Sc9ZrIn2 in P4/mmm by hybrid DFT (HSE06) -> mean density of states in a window of roughly ±0.4 eV centred on EF 0.945 states/eV per atom
Ca3Pt4Zn7 in P-1, Al on the Zn site (next to 3 Pt and 5 Zn), substituted fraction x = 1/14 by DFT (r2SCAN) -> mean density of states in a window of roughly ±0.4 eV centred on EF 0.369 states/eV per atom
4H-elemental silver by DFT (r2SCAN) -> mean density of states in a window of roughly ±0.4 eV centred on EF 0.261 states/eV per atom
Sr5Ga2Al3Sn in P-6m2, neutral Al-on-Ga antisite, 33-atom cell by r2SCAN+SOC -> mean density of states in a window of roughly ±0.4 eV centred on EF 0.332 states/eV per atom
Zr4InC2Se in P-6m2, Sn substituting for Zr (site 2 of 2), 1 in 16 by DFT (r2SCAN) -> mean density of states in a window of roughly ±0.4 eV centred on EF 0.296 states/eV per atom
ZrW2MoS8 in Cm, neutral W vacancy, simulation box of 24 atoms by GFN1-xTB (tight binding) (remark: doubtful: it relaxed to a cell whose proportions differ from the given one's by over 8%) -> mean density of states in a window of roughly ±0.4 eV centred on EF 0.452 states/eV per atom
D019 Fe3Sn by DFT-PBEsol -> mean density of states in a window of roughly ±0.4 eV centred on EF 0.763 states/eV per atom, spin polarization ratio near the Fermi energy -24.53 %, highest spin moment of any atom 2.239 Bohr magnetons [experiment: ordered moment 2.27 μB (single crystal, for Fe, 2 K, SQUID saturation magnetisation per Fe)]
MgScNb2N4 in P2/m, O on the N site (next to 2 Mg, 3 Nb and 1 Sc), substituted fraction x = 1/16 by AM05 (remark: doubtful: the cells may differ in a second way, such as a distortion that only some of them made, so their differences needn't come from the stated change) -> mean density of states in a window of roughly ±0.4 eV centred on EF 0.226 states/eV per atom
ScTiAl6 in P4/mmm by DFT (LDA) -> mean density of states in a window of roughly ±0.4 eV centred on EF 0.430 states/eV per atom
SrMg2Rh2 in I4/mmm, Li on the Mg site, substituted fraction x = 1/10 by hybrid DFT (HSE06) -> mean density of states in a window of roughly ±0.4 eV centred on EF 0.340 states/eV per atom
Ti2CrCN2 in Immm, neutral N interstitial, 30-atom cell by hybrid DFT (HSE06) -> mean density of states in a window of roughly ±0.4 eV centred on EF 0.148 states/eV per atom, spin polarization ratio near the Fermi energy -55.20 %, total magnetization of the cell 11.02 Bohr magnetons, highest spin moment of any atom 2.435 Bohr magnetons
Sc3HfPd4 in R-3m, Zr substituting for Hf, 1 in 4 by DFT-PBEsol -> mean density of states in a window of roughly ±0.4 eV centred on EF 0.787 states/eV per atom
Sc3Mn2PdGe3 in Amm2, neutral Sc vacancy (site 1 of 2), simulation box of 36 atoms by DFT (r2SCAN) (remark: not the ground state) -> mean density of states in a window of roughly ±0.4 eV centred on EF 0.514 states/eV per atom, spin polarization ratio near the Fermi energy -7.93 %, total magnetization of the cell 29.52 Bohr magnetons, highest spin moment of any atom 3.798 Bohr magnetons
Co3GaC in Pm-3m, Si on the Ga site, substituted fraction x = 1/7 by DFT (r2SCAN) -> mean density of states in a window of roughly ±0.4 eV centred on EF 0.747 states/eV per atom
GaAl4Se7 in Pmn2_1, neutral Al vacancy (site 1 of 2), simulation box of 24 atoms by DFT-PBEsol (remark: doubtful: the average over energy may be far from the value at the Fermi level itself, and can even change the other way) -> mean density of states in a window of roughly ±0.4 eV centred on EF 0.166 states/eV per atom
CaPtSi in P2_13, Sn on the Si site, substituted fraction x = 1/16 by vdW-DF-cx -> mean density of states in a window of roughly ±0.4 eV centred on EF 0.328 states/eV per atom